Computed values

- hcp Au in P63/mmc: PET-OMat-S (machine-learned potential) shear modulus (Hill average) 12.89 GPa, Young's modulus (Hill average) 37.45 GPa, energy relative to the fcc structure -0.69 meV/atom, Poisson's ratio (Hill average) 0.453, longitudinal speed of sound in a polycrystal 2.862 km/s, transverse speed of sound in a polycrystal 0.842 km/s [experimental value: Au (Fm-3m): Young's modulus = 77 GPa (293 K), transverse speed of sound = 1.2 km/s (polycrystal, 295 K); Au (fcc, Fm-3m): shear modulus = 28 GPa (293 K); Au (phase not stated): Poisson's ratio = 0.42 (form not known), longitudinal speed of sound = 3.24 km/s (bulk (plate) velocity)]